First-principles data

We ran r2SCAN on InLu₃O₆ (Ia3̄) and found that its electron effective mass is 0.36 m₀.

When Sr2ScIn3O8 (Pmn21) is calculated with r2SCAN, the electron effective mass is 0.36 m₀.

We ran r2SCAN+D4 on Bi₃SI₇ (P3m1) and found that its electron effective mass is 0.49 m₀.

When Al2SeS2 (Cc) is calculated with r2SCAN+rVV10, the electron effective mass is 0.57 m₀.

When Ba2MgMoO6 (Fm-3m) is calculated with r2SCAN, the electron effective mass is 1.19 m₀.

We ran r2SCAN+rVV10 on cadmium thiogallate (Ga₂CdS₄) and found that its electron effective mass is 0.25 m₀. Measurements on it find an electron mass of 0.21 m_e (single crystal, along c, 10 K, analysis of measured exciton spectra).

When BaSe₂ (I4/mcm) is calculated with r2SCAN+rVV10, the electron effective mass is 0.47 m₀.

We ran r2SCAN+rVV10 on ZnGaSiAs3 (Cm) and found that its electron effective mass is 0.25 m₀.

When Pb₂KRbO₃ (R32) is calculated with r2SCAN, the electron effective mass is 0.55 m₀.

We ran r2SCAN+D4 on PoS₂ (P3̄m1) and found that its electron effective mass is 0.20 m₀.

When GaScZn₂O₅ (R3m) is calculated with r2SCAN, the electron effective mass is 0.35 m₀.

We ran r2SCAN+rVV10 on BiAgS₂ (R3̄m) and found that its electron effective mass is 0.27 m₀.

We ran r2SCAN+rVV10 on InSeBr (C2/m) and found that its electron effective mass is 0.31 m₀.

We ran r2SCAN on SnCdP₂ (Pna2₁) and found that its electron effective mass is 0.09 m₀. When SnCdP2 (I-42d) is measured, the electron mass is 0.035 m_e (density-of-states).

We ran r2SCAN, without spin-orbit coupling on NiMg₂H₄ (P4̄2₁c) and found that its electron effective mass is 0.69 m₀.

When LiPH₂Se₂ (C2/m) is calculated with r2SCAN+D4, the electron effective mass is 0.50 m₀.

We ran r2SCAN on BeSr₃O₄ (R3̄c) and found that its electron effective mass is 0.48 m₀.

We ran r2SCAN+rVV10 on alpha-MoHg₂O₄ and found that its electron effective mass is 0.64 m₀.

When Ga₄P₃SCl (Pnma) is calculated with r2SCAN+D4, the electron effective mass is 0.76 m₀.

We ran r2SCAN+rVV10 on In₂CaAs₂ (P6₃/mmc) and found that its electron effective mass is 0.08 m₀.

We ran r2SCAN on ordered W₀.₅Mo₀.₅Te₂ (P6̄m2) and found that its electron effective mass is 0.59 m₀.

When BS (C2/m) is calculated with r2SCAN+rVV10, the electron effective mass is 0.55 m₀.

We ran r2SCAN on Ta₂SrNa₂O₇ (I4/mmm) and found that its electron effective mass is 0.47 m₀.

When PbSr₂Se₃ (I4/mmm) is calculated with r2SCAN+rVV10, the electron effective mass is 0.22 m₀.

We ran r2SCAN, without spin-orbit coupling on ZrCl₂ (P6₃/mmc) and found that its electron effective mass is 0.72 m₀.

We ran r2SCAN on RaPoO₃ (R3c) and found that its electron effective mass is 0.60 m₀.

We ran r2SCAN on TiCaN₂ (Pmmn) and found that its electron effective mass is 0.35 m₀.

We ran r2SCAN+rVV10 on In₃AsTe₂Br₂ (P3m1) and found that its electron effective mass is 0.14 m₀.

When RbSbS₂ (P1̄) is calculated with r2SCAN, the electron effective mass is 0.92 m₀.

We ran r2SCAN+rVV10 on CuTlI₂ (I4̄m2) and found that its electron effective mass is 0.51 m₀.

We ran r2SCAN on xenotime-type ScAsO₄ and found that its electron effective mass is 0.61 m₀.

We ran r2SCAN+rVV10 on ZrTe₂Br₂ (C2/m) and found that its electron effective mass is 0.32 m₀.